formula & symmetry & case & expt. & theory & remark & result \\
\hline
CsZn4P3 & P4/mmm & +2.4% uniaxial strain parallel to [001] & - & PBEsol+D3(BJ) & - & energy relative to the unstrained cell 2.023 meV/atom; uniaxial stress, positive in tension 1.395 GPa \\
Pb$_3$Zn$_2$Te$_5$ & I$\bar{4}$m2, #119 & - & - & r2SCAN+rVV10 & - & volume 38.0 Å³/atom \\
ZrNi2Cu3 & Cmmm & - & - & vdW-DF2 & - & density of states within about 0.4 eV of the Fermi level 0.697 states/eV per atom \\
TaPt & P4/nmm & - & - & EAM (force field) & doubtful: it relaxed to a cell whose proportions differ from the given one's by over 8% & volume 17.2 Å³/atom \\
Cd$_4$SnSe$_5$ & I4/mmm, #139 & -1% uniaxial strain parallel to [110] & - & PBEsol & without LO-TO splitting & highest zone-center phonon frequency 162 cm-1 \\
SrPbCdO$_2$ICl & Cm, #8 & - & - & MS-B86bl & - & mean electron effective mass 1.01 m_e \\
AgZnPO$_4$ & I$\bar{4}$, #82 & +0.8% isotropic strain within the (001) plane & unstrained AgZnPO4 (P21/c): volume 14.08 Å³/atom (296 K, diffraction) & PBEsol & - & volume 14.1 Å³/atom \\
V$_2$Ni & Fmmm, #69 & - & - & r2SCAN & - & formation energy -0.14 eV/atom \\
TaSn & P2$_1$3, #198 & - & - & TM & - & volume 19.6 Å³/atom \\
CaMnBr6 & C2 & - & - & evGW0@r2SCAN & - & theoretical band gap 2.54 eV \\
Cs$_4$OI$_2$ & I4/mmm, #139 & - & - & PBEsol & doubtful & theoretical smallest direct gap 0.902 eV \\
TaV3S4Se4 & P3m1 & - & - & rVV10 & - & volume 20.0 Å³/atom \\
Li$_2$LuBiTe$_4$ & P2/m, #10 & - & - & PBEsol & - & static dielectric constant 37.4 \\
Zn$_2$SiO$_4$ phase III & - & - & - & PET-OMat-S+D3(BJ) (machine-learned potential) & without LO-TO splitting & highest zone-center phonon frequency 992 cm-1 \\
ordered AgZn$_{0.5}$Cd$_{0.5}$ & I$\bar{4}$m2, #119 & - & - & r2SCAN & - & density 9.474 g/cm³; mean distance to the nearest neighbour 2.823 Å; lattice constant a 3.992 Å; lattice constant c 8.655 Å; mean distance from the Cd site to its 12 nearest neighbours 2.904 Å \\
Ta$_4$ZrNbW$_2$Co$_4$ & Amm2, #38 & -0.75% isotropic strain within the (001) plane & - & PBEsol & - & lowest optical phonon at the zone centre (negative if imaginary) 89.60 cm⁻¹ \\
cassiterite (SnO$_2$) & - & +1.5% biaxial strain parallel to (100), zero out-of-plane strain & - & PBEsol+D3(BJ)-ATM+SOC & - & lowest optical phonon at the zone centre (negative if imaginary) 116.7 cm⁻¹ \\
Li$_2$O & P4$_2$/mnm, #136 & - & Li2O (Fm-3m): refractive index 1.644 (at 589 nm, handbook value) & HSE06+BSE & - & binding energy of the lowest direct exciton 0.680 eV; energy of the lowest bright exciton 4.562 eV; refractive index at 589 nm with excitons 1.850 \\
Ti$_2$MoNbRu$_4$ & P4/mmm, #123 & - & - & PBEsol & - & theoretical band gap 0.00 eV \\
stannite Cu$_2$HgSnSe$_4$ & I$\bar{4}$2m, #121 & - & volume 24.25 Å³/atom (diffraction) & r2SCAN & - & volume 24.7 Å³/atom \\
Y2In2Se5S & Cm & -3% uniaxial strain along [001] & - & rVV10 & - & volume 28.6 Å³/atom \\
MoPt$_2$ & Immm, #71 & +0.8% isotropic strain within the (100) plane & unstrained MoPt2 (Immm): volume 15.06 Å³/atom (diffraction) & OFR2 & - & volume 15.1 Å³/atom \\
ordered Hf$_{0.5}$Zr$_{0.5}$Si$_2$C$_3$ & Cm, #8 & - & - & r2SCAN & - & volume 12.1 Å³/atom \\
SrCaNH & R3m, #160 & - & - & HSE06 & - & theoretical band gap 2.88 eV \\
ScNbO$_4$ & Cmc2$_1$, #36 & +2.4% biaxial strain parallel to (001), zero out-of-plane strain & - & PBEsol & without LO-TO splitting & highest zone-center phonon frequency 918 cm-1 \\
Zr$_2$VAl$_3$ & R$\bar{3}$m, #166 & - & - & r2SCAN & - & volume 17.7 Å³/atom \\
SrCaGaSbO$_6$ & I$\bar{4}$, #82 & - & - & PBEsol & doubtful & hole mass (harmonic mean over directions) 1.470 m_e \\
Na$_2$LaBiSeS$_3$ & Pm, #6 & - & - & r2SCAN & - & density 4.633 g/cm³; mean distance to the nearest neighbour 2.886 Å; lattice constant a 7.173 Å; lattice constant b 4.176 Å; lattice constant c 7.217 Å; β of the conventional cell 109.4 ° \\
TaRuCo & P6$_3$/mmc, #194 & under 6 GPa & - & PBEsol & - & density of states within about 0.2 eV of the Fermi level 0.648 states/eV per atom \\
Ti$_4$TaCu$_3$ & P4/mmm, #123 & - & - & PBEsol & - & lowest optical phonon at the zone centre (negative if imaginary) 58.99 cm⁻¹ \\
CuAg$_3$ & Pm$\bar{3}$m, #221 & constrained to the PdAg$_3$ lattice & - & WC & doubtful & mean Fermi velocity 10.06 10⁵ m/s \\
TlPbGaCl$_6$ & P3, #143 & - & - & MS2 & - & volume 27.4 Å³/atom \\